{"formula": "HfSnPt2S8", "sg": "Cm", "xc": "rVV10", "calculated width of the largest electronic gap close to EF [eV]": 0.674, "calculated energy of the lowest unoccupied state relative to the highest occupied state [eV]": 0.674}
{"formula": "Ba2SrSeO6", "sg": "Fm-3m", "case": "P-for-O substitution, 1 out of 24", "xc": "DD-r²SCANH", "remark": "doubtful: the run may have ended in a false, metastable or unconverged electronic or spin state", "calculated width of the largest electronic gap close to EF [eV]": 2.797, "calculated energy of the lowest unoccupied state relative to the highest occupied state [eV]": 0.000, "largest single-site spin moment (m_max) [μ_B]": 0.402}
{"formula": "MgAl2O4 spinel", "case": "Y-for-Mg substitution, 1 out of 8", "xc": "PBEsol+U", "calculated width of the largest electronic gap close to EF [eV]": 4.915, "calculated energy of the lowest unoccupied state relative to the highest occupied state [eV]": 0.000}
{"formula": "ScIn4GaN6", "sg": "Cm", "case": "S-for-N substitution (site 5 of 6), 1 out of 18", "xc": "HSE", "calculated width of the largest electronic gap close to EF [eV]": 1.430, "calculated energy of the lowest unoccupied state relative to the highest occupied state [eV]": 0.000}
{"formula": "H4MnPO5F", "sg": "P-1", "xc": "HSE", "calculated width of the largest electronic gap close to EF [eV]": 5.098, "calculated energy of the lowest unoccupied state relative to the highest occupied state [eV]": 5.098, "largest single-site spin moment (m_max) [μ_B]": 4.460}
{"formula": "NaGeBiTe3", "sg": "P3m1", "case": "neutral Bi interstitial, 24-atom cell", "xc": "HSE", "calculated width of the largest electronic gap close to EF [eV]": 0.410, "calculated energy of the lowest unoccupied state relative to the highest occupied state [eV]": 0.000}
{"formula": "Cu2ZnGeS2Se2", "sg": "Fmm2", "case": "neutral S vacancy, 32-atom simulation cell", "xc": "HSE", "calculated width of the largest electronic gap close to EF [eV]": 1.087, "calculated energy of the lowest unoccupied state relative to the highest occupied state [eV]": 1.087, "observed": "Cu2ZnGeS2Se2 (alloy, I-4): band gap 1.69 eV (film, external quantum efficiency edge)"}
{"formula": "AuCuSeS3", "sg": "P21/m", "xc": "HSE", "calculated width of the largest electronic gap close to EF [eV]": 1.209, "calculated energy of the lowest unoccupied state relative to the highest occupied state [eV]": 1.209}
{"formula": "I", "sg": "C2", "xc": "DFT-LDA", "calculated width of the largest electronic gap close to EF [eV]": 0.749, "calculated energy of the lowest unoccupied state relative to the highest occupied state [eV]": 0.749, "observed": "I (Cmce): band gap 1.25 eV"}
{"formula": "TiAl2Br8", "sg": "C2/c", "case": "Hg substituting for Al, 1 in 8", "xc": "HISS", "remark": "doubtful", "calculated width of the largest electronic gap close to EF [eV]": 1.726}
{"formula": "RbH4VO2F4", "sg": "C2/c", "case": "neutral H vacancy (site 2 of 2), 24-atom simulation cell", "xc": "GGA-PBEsol", "calculated width of the largest electronic gap close to EF [eV]": 3.110, "calculated energy of the lowest unoccupied state relative to the highest occupied state [eV]": 0.000}
{"formula": "ordered In0.875Al0.125P", "sg": "Fmm2", "case": "Te-for-P substitution (site 4 of 4), doped with 6.25% tellurium", "xc": "DFT-LDA", "calculated width of the largest electronic gap close to EF [eV]": 0.691, "calculated energy of the lowest unoccupied state relative to the highest occupied state [eV]": 0.000}
{"formula": "ordered CsLi2As0.5Sb0.5", "sg": "Pmm2", "case": "Pb-for-Li substitution (next to 1 As, 3 Li and 2 Sb), 1 out of 16", "xc": "optB88-vdW", "calculated width of the largest electronic gap close to EF [eV]": 0.787, "calculated energy of the lowest unoccupied state relative to the highest occupied state [eV]": 0.000}
{"formula": "BaSr2CaSe4", "sg": "P2/m", "case": "neutral Ca-on-Ba antisite, 32-atom cell", "xc": "HSE", "calculated width of the largest electronic gap close to EF [eV]": 3.019, "calculated energy of the lowest unoccupied state relative to the highest occupied state [eV]": 3.019}
{"formula": "ordered Sn0.1875Ge0.8125", "sg": "Cm", "case": "Si-for-Sn substitution (site 3 of 3), 1 out of 6", "xc": "PBEsol0", "calculated width of the largest electronic gap close to EF [eV]": 0.503, "calculated energy of the lowest unoccupied state relative to the highest occupied state [eV]": 0.503}
{"formula": "cristobalite-like GeSe2", "sg": "I-42d", "case": "Mg-for-Ge substitution, doped with 25% magnesium", "xc": "BEEF-vdW", "calculated width of the largest electronic gap close to EF [eV]": 0.900, "calculated energy of the lowest unoccupied state relative to the highest occupied state [eV]": 0.900, "observed": "undoped GeSe2 (amorphous): optical gap 2.2 eV (optical absorption)"}